Computed values

r²SCAN run on Ce3Pd20Ge6 (Fm-3m) finished: volume = 16.8 Å³/atom [measured: volume = 16.62 Å³/atom (diffraction)]
r²SCAN run on YAg2Zn4 (I4/mmm) finished: field gradient Vzz (Y) = 0.86 ×10²¹ V/m², field gradient's asymmetry (Y) = 0.00, field gradient Vzz (Ag) = -4.01 ×10²¹ V/m², field gradient's asymmetry (Ag) = 0.00, field gradient Vzz (Zn) = -2.15 ×10²¹ V/m², field gradient's asymmetry (Zn) = 0.81
r²SCAN run on Sr3MgPt3 (Cmcm) finished: mean Bader basin volume (Sr) = 20.2 Å³, mean Bader basin volume (Mg) = 9.7 Å³, mean Bader basin volume (Pt) = 35.8 Å³
r²SCAN run on CePt3B (P4mm) finished: resistivity times mean free path along worst axis = 33.0 ×10⁻¹⁶ Ω m², spin polarisation of current = -47 %
r²SCAN run on HfRhGa2 (Cmcm) finished: interband ε2 (3 eV) = 14, interband ε2 (5 eV) = 11
r²SCAN run on SrMg2WN4 (Pmn21) finished: hole mass (along a) = 1.0 m_e, hole mass (along b) = 3.5 m_e, hole mass (along c) = 3.7 m_e
r²SCAN run on CoPd12Cu6 (R-3) finished: volume = 13.8 Å³/atom
r²SCAN run on Co2Rh2Pt (C2/m) finished: resistivity times mean free path along worst axis = 11.1 ×10⁻¹⁶ Ω m², spin polarisation of current = -22 %
r²SCAN run on Ca2Ir2B (Immm) finished: quadrupole coupling size (B) = 2.05 MHz, highest NQR line (B) = 1.03 MHz
r²SCAN run on RbKOs2O8 (I-4m2) finished: mean Bader basin volume (Rb) = 25.7 Å³, mean Bader basin volume (K) = 20.1 Å³, mean Bader basin volume (Os) = 13.5 Å³, mean Bader basin volume (O) = 19.7 Å³
r²SCAN run on Li3MnO2F2 (Cmmm) finished: mean spins with what they induce (Mn) = 3.95 μB
r²SCAN run on MnRh4CuAl2 (P4/mmm) finished: plasma frequency = 4.15 eV, rms Fermi velocity = 3.96 ×10⁵ m/s, resistivity times mean free path = 12.6 ×10⁻¹⁶ Ω m², lowest plasma frequency = 3.96 eV, highest plasma frequency = 4.25 eV, resistivity times mean free path along best axis = 12.0 ×10⁻¹⁶ Ω m²